orthorhombic Co2PaU in P222_1 by DFT-r2SCAN => net moment 0.0 μB/atom
InCl in Cmcm by HSE06+D3 => volume 28 Å³/atom; vs measured: InCl (P213): volume = 29.56 Å³/atom (diffraction)
orthorhombic GaK2NaP2 in Ibam by r²SCAN+rVV10 => change of the mean refractive index with pressure -6.50 10⁻³ per GPa, largest stress-optic coefficient 28.3 per TPa, largest acousto-optic figure of merit for longitudinal sound 11.89 10⁻¹⁵ s³/kg, largest Brillouin figure n⁷p²/ρv 104.3 10⁻⁹ m² s/kg
MgRh2Al in Fm-3m by DFT-r2SCAN => phonon-limited resistivity at 300 K along the best direction in r2SCAN 2.83 μΩ cm, ratio of the highest to the lowest resistivity by direction in r2SCAN 1, phonon-limited resistivity at 77 K by Ziman's formula 0.36 μΩ cm, rise of the phonon-limited resistivity with temperature at 300 K in r2SCAN 0.38 % per K, Drude lifetime of the electrons at 300 K in r2SCAN 43.9 fs, plasma energy in r2SCAN 6.28 eV
cubic CsO6Se2Y in Pa-3 by DFT-r2SCAN => electronic permittivity 3.20, lowest optical vibration at Γ 47 cm⁻¹, highest vibration at Γ, with the longitudinal shift 869 cm⁻¹
tetragonal Cr2GaSc in I4/mmm by r²SCAN+rVV10 => volume 16 Å³/atom
rhombohedral Au2Na2Sn in R-3m, wavelength: 633, thickness: 10 by DFT-PBEsol => least plasma energy over polarisations 3.90 eV, ratio of the second-greatest to the greatest of the three principal plasma energies 1, reflectance at 633 nm 61 %, plasmonic quality −ε1/ε2 at 633 nm 0.13, lightness L* 84, redness a* -6
tetragonal CuGa2PSe2 in I-4m2 by DFT-HSE06 => calculated band gap 1.3 eV
Au3Cd in P63/mmc by DFT-r2SCAN => width of the hyperbolic range of photon energy 0.00 eV, chroma C* 20, lightness L* 92, redness a* -3, yellowness b* 20, least plasma energy over polarisations 7.56 eV
rhombohedral As2Na4Sr in R-3m by r²SCAN, of the electrons alone, at long wavelengths => birefringence 0.087, refractive index 2.707
SbF3 in Aea2 by DFT-r2SCAN => static permittivity 8
rhombohedral potassium borohydride in R3m by DFT-r2SCAN => density 1.08 g/cm³, energy above competing phases 20 meV/atom, cohesive energy 3.17 eV/atom; vs measured: KBH4 (Fm-3m): density = 1.17 g/cm³